| Formula | Space group | System | observed | Theory | Calculated band gap [eV] |
|---|---|---|---|---|---|
| Mn2HfZr2S8 | C2/m | - | - | PBEsol | 0.00 |
| InTi4C2P | P-6m2 | - | - | r²SCAN | 0.00 |
| CdBaO2 (001) | Pnma | 11.9 Å slab | - | r²SCAN | 1.80 |
| SnPb3S2Se2 | C2/m | - | - | HSE06 | 0.50 |
| SrSiAs2 | - | (110) thin film, roughly 10 angstroms thick, using the ordered phase's crystallographic axes | - | r²SCAN | 1.37 |
| Al2CuRu (110) | Fm-3m | 10.5 Å slab | - | r2SCAN+SOC | 0.00 |
| MgTaVO6 | Cm | - | - | HSE06 | 3.88 |
| Ga2Mg4Sr (100) | Cmmm | 9.0 Å slab | - | HSE06 | 0.00 |
| CuNi3 (11-20) | R-3m | 6.2 Å slab | - | r²SCAN | 0.00 |
| TiRb2Br2Cl4 | I4/mmm | - | - | DD-r2SCANH | 4.48 |
| RuLa (11-20) | P63/mmc | 9.7 Å slab | - | SOGGA | 0.00 |
| La2ZnIrO6 | P21/c | (010) surface, 11.5 Å film | - | HSE06 | 1.45 |
| CuNaCsP | P21/m | - | - | DD-RSH-CAM | 1.73 |
| gray arsenic | - | - | As (grey amorphous): band gap = 1.2 eV (300 K) | GAM | 0.00 |
| TiNbSi4 | F222 | (110) surface, 8.3 Å film | - | rev-vdW-DF2 | 0.00 |
| Li2TeF6 | P312 | - | - | TASK | 4.54 |
| HgAuS (001) | C2/m | 19.4 Å slab | - | HSE06 | 0.00 |
| SnCs2Cl3Br (100) | I4mm | 8.2 Å slab | - | HISS+SOC | 3.05 |
| CoCuCr2O8 | C2/m | - | - | PBEsol+DMFT | 0.00 |
| HfZrAg | I4mm | - | - | HSE06 | 0.00 |
| MgCa3F8 | Immm | - | - | HSE06 | 8.87 |
| rhenium trioxide | P6/mmm | - | ReO3 (Pm-3m): band gap = 0 eV (a metal, no gap) | HSE06 | 0.00 |
| Hf3NbCo2 | P4/mmm | - | - | HSE06 | 0.00 |
| SnMg3Se4 (100) | I-42m | 12.3 Å slab | - | HSEsol | 0.87 |
| Mo3V (110) | Fm-3m | 6.5 Å slab | - | HSE06 | 0.00 |
| BaSrPd2P2 | P-3m1 | (11-20) surface, 6.2 Å film | - | HSE06 | 0.00 |
| ScPt | - | (110) film, about 14 Å thick, with Ni for the outermost Pt | - | GAM | 0.00 |
| Ag2CaBaS2F2 | P4mm | - | - | mBEEF | 1.90 |
| Zr3Hf2C2N3 (110) | I4/mmm | 9.2 Å slab | - | HSEsol | 0.00 |
| CaSrNH | Imma | - | - | HSE06 | 2.29 |
| GaSc5N6 (010) | C2/m | 4.7 Å slab | - | LDA | 0.00 |
| SnGeSe4 | C2/c | isolated sheet, 1 ML | - | HSE12 | 1.29 |